Calculated properties

[r²SCANh] Ga2SbAs in Pmn21: magnetization M = 0.00 μ_B/atom
[r²SCAN+rVV10] HgZn2Be7Te10 in C2: lattice thermal conductivity along the a axis at 300 K from the Boltzmann transport equation with r2SCAN = 7.25 W/mK, b-axis κ_l at T = 300 K obtained by solving the BTE with the r²SCAN functional = 7.35 W/mK, lattice thermal conductivity along the c axis at 300 K (BTE, r2SCAN) = 6.76 W/mK, phonon mean free path at 50% cumulative lattice thermal conductivity at 300 K (BTE, r2SCAN) = 215.8 nm, isotope-pure κ_ph at T = 300 K, averaged over directions (BTE, r2SCAN) = 7.41 W/mK, four-phonon scattering fraction for heat-carrying modes at 300 K from the Boltzmann transport equation with r2SCAN = 7.8 %
[r²SCAN] GdNiO3 in Pnma (remark: the magnetic order is undecided): largest local moment = 6.86 Bohr magnetons, μ_0M = 1.74 T, modulus of the electron spin polarization P(E_F) = 100 %, E(lowest non-FM order) − E(FM) = 1 meV per magnetic atom [lab value: saturation moment per atom 1.5 μB (powder, in a saturating field, 2 K, magnetization to 14 T)]
[r²SCAN+rVV10] CuAu-type NaBi: magnetization M = 0.00 μ_B/atom
[Meep, on r²SCAN] Hf2TiPt3Zn3 in Cmcm: photomask dense-line image contrast = 93.7 %
[r²SCAN] Y2Au6Cd in Fmmm: RMS Fermi velocity v_F,rms = 6.52 10⁵ m/s, a-axis plasma frequency = 4.14 eV, unscreened plasma frequency along b = 5.32 eV, intraband plasma frequency for c-axis polarisation = 3.88 eV
[r²SCAN+rVV10] BiAsO4 in P2_1/m: volume = 14.4 Å^3/atom [lab value: BiAsO4 (P21/c): volume 13.35 Å³/atom (diffraction)]
[r²SCAN] Ti2MoSi in Ama2, (211) slab: γ_surf = 2.17 J/m²
[r²SCAN] V2Mo6MnFe in R3m: modulus of rigidity (G) = 100 GPa, Young's modulus = 257 GPa
[r²SCAN] YTcRu in Imma, (001) slab: γ_surf = 2.04 J/m²
[r²SCAN] Ag2Zn2GeSiTe6 in P1: modulus of rigidity (G) = 12 GPa, Young's modulus = 31 GPa
[r²SCAN+U] Li2CoFeO4 in P2/m: volume = 8.6 Å^3/atom